Experimentally, Zn3CdO4 (alloy, P63mc) has a band gap of 2.46 eV (film, near-band-edge luminescence). Calculations on Zn3CdO4 [P21] with DD-r2SCANH with spin-orbit coupling yield a computed bandgap energy of 2.55 eV.
Calculations on Zn3GeAs2S2 [P-4m2] with an optimally tuned hybrid with spin-orbit coupling yield a computed bandgap energy of 1.21 eV.